DFT results

We ran DFT (PBE) on Nb₂O₈VW in C2/m (remark: not the ground state) and found that its N(E) within ~0.4 eV of EF is 0.547 states/eV per atom, its electron spin polarization in an energy window around EF is 10.65 % and its largest local spin magnetic moment μ_spin is 1.470 μ_B.
We ran PBE+D3(BJ) on AsSb₃Se₃ in R3m (uniaxial strain ε = +2.4% along [11̄00]) (remark: doubtful) and found that its mh* (harmonic average over directions) is 0.775 mₑ.
We ran DFT (PBEsol) on ordered Si₀.₅Sn₀.₅ in I2₁2₁2₁ and found that its atomic volume is 27 A^3/atom.
When TiO2 in P3221 (-1.6% biaxial strain in the (0001) plane) is calculated with PBE+D2, the atomic volume is 18 A^3/atom. In the lab, unstrained TiO2 (P42/mnm) shows a volume of 10.41 Å³/atom (diffraction).
When hexagonal LiO in P6₃/mmc is calculated with GW (G₀W₀@PBE) (remark: doubtful: the pseudopotential, basis or grid may have caused an error), the calculated band gap Eg is 5.3 eV. As measured, it has an optical gap of 3.0 eV (powder, 295 K, UV/Vis diffuse reflectance).
We ran revPBE on Li4AsH in I41/a (-0.75% uniaxial strain along [001]) and found that its calculated band gap Eg is 1.0 eV.
When fluorite-type CoSi₂ in Fm3̄m (shear strain of +4.5% between the [001] and [110] directions) is calculated with DFT (r2SCAN), the N(E) within ~0.2 eV of EF is 0.327 states/eV per atom, the mean Fermi speed is 7.654 10⁵ m/s, the strain energy Es is 8.243 meV per atom and the shear stress component is 4.546 GPa.
We ran GFN1-xTB (tight binding) on SSeW in R3m and found that its elastic modulus C33 is 82.17 GPa, its elastic modulus C44 is 21.98 GPa and its Poisson's ratio (Hill) is 0.202.